DFT results

r2SCAN run on Cu2RuY8, film, in (110) orientation,, roughly 10 angstroms thick, using the ordered phase's crystallographic axes, outermost yttrium atoms replaced by lanthanum finished: density of states within about 0.2 eV of the Fermi level = 0.735 states/eV per atom, spin polarisation near the Fermi level = -1.89 %, largest spin moment on one atom = 0.197 μB
PBEsol run on Ba2Cr2O8Sr (R3m, no. 160), neutral Va_Cr center (site 1 of 2), 26-atom cell, μi = μi(pure element) finished: defect formation energy = 11.10 eV
r2SCAN run on La2Pd3TiGe4 (P-4m2) finished: lattice constant a = 4.296 Å, lattice constant c = 10.73 Å
HSEsol run on AgCuScY (P4mm, no. 99) finished: density of states within about 0.2 eV of the Fermi level = 0.521 states/eV per atom, mean Fermi velocity = 5.020 10⁵ m/s
LDA run on CrMnNb2 (Fm-3m, no. 225) finished: density of states within about 0.2 eV of the Fermi level = 0.804 states/eV per atom, mean Fermi velocity = 3.962 10⁵ m/s
SOGGA11 run on Ba2GeMg4Sn3 (C222, no. 21), Cd_Mg center (site 3 of 3), 1 out of 12 (remark: doubtful: it includes the strain energy of another functional's geometry) finished: substitution energy = 0.38 eV
OFR2 run on Bi3Sb2Se2 (P-1, no. 2) finished: calculated band gap = 0.00 eV
HSE06+D3(BJ) run on As3Se2 (C2/m, no. 12) finished: calculated band gap = 0.00 eV; vs observed: As3Se2 (amorphous): optical gap 1.85 eV (film, unimplanted, optical absorption)
vdW-DF-cx run on Cd4HgS4Te (Imm2, no. 44), (100) surface plane, 6.4 Å slab finished: electron affinity = 3.96 eV
r2SCAN+D3(BJ) run on H2S2Sr (P-3m1, no. 164), 2D sheet, thickness 1 layer finished: cleavage energy = 0.24 J/m2
WC run on SbScTe3 (Pnma, no. 62) (remark: doubtful: it includes the strain energy of another functional's geometry) finished: energy of formation = -0.64 eV/atom
v2-sregTM run on BaGeSe4Sr (P21/m, no. 11), Bi_Ge center, 1 out of 4 finished: net spin moment of the cell = 0.998 μB, largest spin moment on one atom = 0.167 μB
PBEsol run on TaTi8 (I4/mmm, no. 139), (100) surface plane, 8.7 Å slab finished: surface energy = 2.07 J/m2
optB86b-vdW run on α-cristobalite GeO2 (P41212), (101) surface, 12.3 Å film finished: electron affinity = 5.24 eV
HSE06 run on Al3Rh2Ru (P4/mmm, no. 123), Pb_Al center (8-fold site), 1 out of 12 finished: substitution energy = 3.52 eV
PBEsol run on S4SeZn5 (I-4m2, no. 119), (100) surface plane, 3.8 Å slab finished: electron affinity = 3.25 eV
HSE06+D3(BJ) run on I (iodine) (C2, no. 5), Se_I center (site 3 of 4), 1 out of 24 (remark: doubtful) finished: calculated widest gap near the Fermi level = 0.915 eV; vs observed: undoped I (Cmce): band gap 1.3 eV
HISS run on PdZn8 (I4/mmm, no. 139) finished: calculated band gap = 0.00 eV
PBEsol run on Cu2CdGeSe4 (copper cadmium germanium selenide) (Pmn21, no. 31), (110) surface plane, 10.4 Å slab finished: electron affinity = 4.14 eV
r2SCAN run on AuCaScTe3 (P21/m, no. 11), (010) surface plane, 10.3 Å slab (remark: doubtful: it includes the strain energy of another functional's geometry) finished: surface energy = 0.58 J/m2
HSE06 run on Fe6Ge2Si (P-62m, no. 189), (10-10) surface plane, 5.6 Å slab (remark: doubtful: it includes the strain energy of another functional's geometry) finished: surface energy = 1.30 J/m2
r2SCAN run on HfS8Sn2Zr (C2/m, no. 12), neutral Va_S center (next to 1 Hf, 1 Sn and 1 Zr), supercell of 24 atoms finished: mean outward shift of the defect site's first shell of neighbours = 0.148 Å, largest shift of a host atom = 0.487 Å
HSE06 run on Fe2C (diiron carbide), film, in (010) orientation,, approx. thickness 10 Å, Cr instead of the outermost Fe finished: calculated band gap = 0.00 eV
BEEF-vdW run on Ir3B2 (Fdd2), (010) surface, 9.0 Å film finished: work function = 5.41 eV
r2SCAN+SOC run on VMoIr6 (P-6m2), neutral Mo-on-Ir antisite (site 2 of 2), 24-atom cell, from the pure elements (remark: doubtful: it includes the strain energy of another functional's geometry) finished: defect formation energy = 0.46 eV
HSEsol run on IrSbAs (P21/c), (010) surface, 9.5 Å film finished: work function = 4.97 eV
PBEsol+D3(BJ) run on Se2Te (R-3m, no. 166), 2D sheet, 5-layer-thick film finished: ionization energy = 5.55 eV
r2SCAN run on Ge3Ni6Pt2Si5 (Pm, no. 6), neutral B_i center, 32-atom cell, μi = μi(pure element) finished: defect formation energy = 1.82 eV
HSE06 run on LaVO4 (lanthanum vanadate) (I41/a, no. 88), (001) surface plane, 11.9 Å slab finished: calculated smallest direct gap = 4.626 eV
r2SCAN run on NiFe (P4/nmm), (100) surface, 7.3 Å film finished: net moment = 1.80 μB/atom
r2SCAN+SOC run on CaGePt2Si (P4/nmm, no. 129) finished: density of states within about 0.4 eV of the Fermi level = 0.426 states/eV per atom
MEAM (force field) run on Ni8Ti (I4/mmm, no. 139), (100) surface plane, 11.1 Å slab finished: surface energy = 2.26 J/m2